DFT results

| formula | symmetry | system | functional | remark | result | experiment |
|---|---|---|---|---|---|---|
| CaMnSi2O6 | R-3 | -2% uniaxial strain along [11-20] | HSE06 | - | maximum site-projected spin moment 4.471 Bohr magnetons; E(ε) − E(0) 1.847 meV atom⁻¹; σ_uniaxial (tensile > 0) -2.317 GPa | - |
| La2Al2TeSe3 | Pm | in the La2Ga2TeSe3 lattice | TPSSh | - | calculated bandgap 0.58 eV | - |
| ZrAuGa | F-43m | - | SevenNet-l3i5 (machine-learned potential) | - | bulk elastic modulus 109 GPa | - |
| Hf2SnSe6 | P-3m1 | - | mTASK | - | calculated bandgap 1.38 eV | - |
| LiBeAs | P63/mmc | - | r2SCAN | - | average volume per atom 13.0 Å³ per atom | LiBeAs (P4/nmm): volume = 14.57 Å³/atom (diffraction) |
| Y2Se3 | R-3c | - | r2SCAN | without LO-TO splitting | maximum zone-center phonon frequency (no LO-TO splitting) 202 cm^-1 | - |
| barium stannate | R-3c | - | r2SCAN | doubtful | average volume per atom 14.1 Å³ per atom | BaSnO3 (Pm-3m): volume = 13.87 Å³/atom (diffraction) |
| magnesium orthosilicate | P-3m1 | +3.6% [11-20] uniaxial strain | r2SCAN | - | min. optical phonon freq. at Γ (imag. as negative) 149.7 cm^-1; mean high-frequency relative permittivity 2.702; orientationally averaged refractive index in the long-wavelength limit 1.644 | unstrained Mg2SiO4 (olivine): refractive index = 1.651 (at 589 nm, mean index) |